Ca2Pt3Al9 (Cmcm): calculated and measured properties

Volume
- calculated, r2SCAN: 16.93 Å³/atom
- experiment: 16.90 Å³/atom (293 K, diffraction)